compound	space group	case	theory	remark	result	observed
Sn₄S₂SeTe	No. 6	+0.5% (100) biaxial strain	GLLB-SC	-	electron effective mass m* 0.24 mₑ	-
ReSTe	-	sheet	PBEsol	-	DOS within ~0.2 eV of E_F 0.745 states/eV per atom	-
AlCd₂InO₅ (aluminum cadmium indium oxide)	No. 194	-	PBEsol	without LO-TO splitting	maximum zone-center phonon frequency (no LO-TO splitting) 696 cm⁻¹	-
double perovskite Ba₂FeMoO₆	No. 225	4.5 GPa	PBE	-	DOS within ~0.2 eV of E_F 0.203 states/eV per atom; spin polarisation of the electronic states near the Fermi level -100 %; highest spin magnetic moment among all atomic sites 3.707 μB	Ba2FeMoO6 (Fm-3m): ordered moment = 4.1 μB (for Fe, give or take 0.1, at 10 K, by neutron diffraction, on a powder)
Co2HfSi2	I4/mmm	at 16 GPa	PBE	-	V/N 12.5 Å³/atom	-
hexagonal close-packed Li	-	-	AM05	-	DOS within ~0.2 eV of E_F 0.490 states/eV per atom; mean Fermi speed 7.859 10⁵ m/s	-
D022 NbAl3	I4/mmm	-	MACE-MPA-0 (machine-learned potential)	-	V/N 15.5 Å³/atom	-
Zn2In3AlO8	R-3m	-	PBE	doubtful	hole effective mass (harmonic mean over directions) 1.327 mₑ	-